According to r²SCAN+rVV10, InSe (space group R-3m) has a bulk modulus of 28 GPa. Experiment gives InSe (phase not stated) a bulk modulus of 24 GPa. At the DFT (r2SCAN) level, Li2B3C2N (space group Cmcm) shows a bulk modulus of 147 GPa. According to r²SCAN+rVV10, Ca2BiI (space group Fd-3m) has a bulk modulus of 28 GPa. At the DFT (r2SCAN) level, Sr8CuNiFe2Ge4O24 (space group P4mm) shows a bulk modulus of 165 GPa. At the r²SCAN+rVV10 level, ZnBePN3 (space group Cc) shows a bulk modulus of 216 GPa. According to DFT (r2SCAN), Li2BiSbO6 (space group Pnn2) has a bulk modulus of 100 GPa. According to DFT (r2SCAN), Zr4TiZnSb2 (space group I4/mcm) has a bulk modulus of 121 GPa. At the DFT (r2SCAN) level, Pt27Cu5 (space group P4/mmm) shows a bulk modulus of 258 GPa. At the DFT (r2SCAN) level, Zr3Pt2N2 (space group P63/mmc) shows a bulk modulus of 197 GPa. According to DFT (r2SCAN), CrNb10VAsTe15 (space group Pm) has a bulk modulus of 55 GPa. At the r²SCAN+rVV10 level, Sr2In2S3 (space group I213) shows a bulk modulus of 39 GPa. According to DFT (r2SCAN), CsPdSe (space group P21/c) has a bulk modulus of 27 GPa. According to DFT (r2SCAN), ordered Mg0.5Zn0.5O (space group P4/mmm) has a bulk modulus of 180 GPa. According to DFT (r2SCAN), HfZr2CTe (space group Pnma) has a bulk modulus of 114 GPa. At the r²SCAN+rVV10 level, InTaSe2 (space group P-6m2) shows a bulk modulus of 53 GPa. At the DFT (r2SCAN) level, Ti7N8 (space group P-43m) shows a bulk modulus of 254 GPa. At the DFT (r2SCAN) level, Bi2Ti2O7 (space group Ima2) shows a bulk modulus of 119 GPa. According to r²SCAN+U+rVV10, NaNi2AlO6 (space group Pnma) has a bulk modulus of 176 GPa. At the r²SCAN+rVV10 level, rhombohedral GeSe shows a bulk modulus of 39 GPa. Measurements on GeSe (Pnma) find a bulk modulus of 37.9 GPa. At the r²SCAN+rVV10 level, ordered TiTe1.5S0.5 (space group C2/m) shows a bulk modulus of 28 GPa. At the DFT (r2SCAN) level, YNi4Ga (space group Cmmm) shows a bulk modulus of 155 GPa. According to DFT (r2SCAN), CrB-type TaB has a bulk modulus of 301 GPa. In the lab, it shows a bulk modulus of 302 GPa (compression measurement). At the r²SCAN+rVV10 level, Na6Ag4Mg5Si5O20 (space group I-4) shows a bulk modulus of 94 GPa. At the DFT (r2SCAN) level, KNaTiGeO5 (space group P1) shows a bulk modulus of 17 GPa.